DFT results

optB86b-vdW predicts that RbCa(OH)3 (space group #146) has a magnetic moment of 0.0 μB/atom. HSE06 predicts that Pa8Ni6In (space group #148) has a magnetic moment of 0.0 μB/atom. r²SCAN+rVV10 gives RbAgBr3 (space group #221) a magnetic moment of 0.0 μB/atom. PBE gives ThOTe (space group P4/nmm) a magnetic moment of 0.0 μB/atom. PBE gives Pt3Cu9Al4 (space group P-43m) a magnetic moment of 0.0 μB/atom. r²SCAN+rVV10 predicts that KFe3CuAs4 (space group P2) (remark: the magnetic order is undecided) has a magnetic moment of 0.4 μB/atom. r2SCAN predicts that NeK3Sb (space group Pm-3m) has a magnetic moment of 0.0 μB/atom. r2SCAN gives BaAl2Te4 (space group #97) a magnetic moment of 0.0 μB/atom. PBE predicts that Nd2Zn6Ge3 (space group #189) (remark: 4f moments left out) has a magnetic moment of 0.0 μB/atom. r2SCAN gives PaAl2 (space group #141) a magnetic moment of 0.0 μB/atom. PBE gives TlFe3Te3 (space group #176) a magnetic moment of 0.9 μB/atom. PBE gives ScIr2Ga (space group #225) a magnetic moment of 0.0 μB/atom. PBE gives Pb3IF5 (space group #8) a magnetic moment of 0.0 μB/atom. r2SCAN gives Fe3NiAs4 (space group #11) a magnetic moment of 0.0 μB/atom. r2SCAN predicts that NbFe2P2 (space group Pnma) has a magnetic moment of 0.0 μB/atom. r2SCAN predicts that YScNi2P2 (space group #31) has a magnetic moment of 0.0 μB/atom. PBE predicts that K2NaInSb2 (space group Ibam) has a magnetic moment of 0.0 μB/atom. r2SCAN gives Li6Ir2Ga3 (space group #166) a magnetic moment of 0.0 μB/atom. r2SCAN gives Ba3Ga2Al2O9 (space group C2) a magnetic moment of 0.0 μB/atom. r²SCAN+U predicts that NiTeO4 (space group #14) has a magnetic moment of 0.0 μB/atom. r²SCANh predicts that Sillén X1 phase BaBiO2Br has a magnetic moment of 0.0 μB/atom. r2SCAN predicts that Sc3Ni3SiAs2 (space group P-62m) has a magnetic moment of 0.0 μB/atom. r2SCAN predicts that Nb2CN (space group #166) has a magnetic moment of 0.0 μB/atom. HSEsol gives Sr7Br12 (space group R-3) a magnetic moment of 0.0 μB/atom. PBE predicts that Fe2AlB2 (space group Cmmm) has a magnetic moment of 0.5 μB/atom. In the lab, it shows a saturation moment per atom of 0.5 μB (orthorhombic AlFe2B2 type, powder, SQUID magnetometry). r²SCAN+rVV10 predicts that Hg2O (space group #178) has a magnetic moment of 0.0 μB/atom. r2SCAN predicts that YFe (space group #141) has a magnetic moment of 0.0 μB/atom. r2SCAN gives Ni3Ge (space group #139) (remark: the magnetic order is undecided) a magnetic moment of 0.2 μB/atom. r²SCAN+rVV10 gives Ra3Cd2O3S2 (space group #160) a magnetic moment of 0.0 μB/atom. PBE gives PrB12 (space group #225) (remark: 4f moments left out) a magnetic moment of 0.0 μB/atom. r2SCAN gives NiPd3 (space group #221) a magnetic moment of 0.5 μB/atom. r2SCAN gives Ca3La2GeSb3 (space group #193) a magnetic moment of 0.0 μB/atom.